hexagonal magnesium diboride / r2SCAN / Θ_D (elastic): 1057 K [experimental value: Debye temperature 1050 K (fitted between 20 and 50 K, from the heat capacity's T³ term, on a powder)]
Al2At3 (I41/amd) / r2SCAN / atomic volume: 38.1 Å³/atom
Sc3Na2RbSe6 (Cm, No. 8) / HSE12 / atomic volume: 25.1 Å³/atom
LiAgSrSi2 (I-4m2, No. 119) / PBEsol (remark: without LO-TO splitting) / top zone-centre optical mode: 407 cm-1
δ-AuSn (P63/mmc) / LDA (VWN) / electronic DOS in a window of about ±0.2 eV centered on the Fermi energy: 0.330 states/eV per atom / Fermi velocity averaged over the Fermi surface: 11.56 10⁵ m/s
BiYO4 (C2/c, No. 15) / PBEsol / bulk elastic modulus: 136 GPa
AlCdSbSe (R3m, No. 160), -2% biaxial strain parallel to (0001) / PBEsol+D3(BJ) / calculated lowest direct bandgap: 0.407 eV
Ti2Si (P63/mmc) / r2SCAN / E_form: -0.67 eV atom⁻¹